cubic Mn7Pd [Fm-3m], -3% biaxial strain in the (001) plane; DFT (r2SCAN) (remark: doubtful: the cells may be in different spin or electronic states, so their differences needn't come from the stated change); magnetic moment 3.4 μ_B/atom
L12 Ni3Pt, -2% biaxial strain in the (110) plane; DFT (r2SCAN); magnetic moment 0.7 μ_B/atom [observed: unstrained Ni3Pt (Cu3Au type, Pm-3m): saturation moment per atom = 0.415 μB (0 K, ordered state)]
orthorhombic GaMn2Si [Cmmm]; PBEsol+SOC; magnetic moment 1.0 μ_B/atom
tetragonal gadolinium nickel borocarbide (GdNi2B2C) [I4/mmm]; DFT (LDA); magnetic moment 1.2 μ_B/atom [observed: saturation moment per atom = 1.2 μB (single crystal, in a saturating field, 1.5 K, extraction magnetometry)]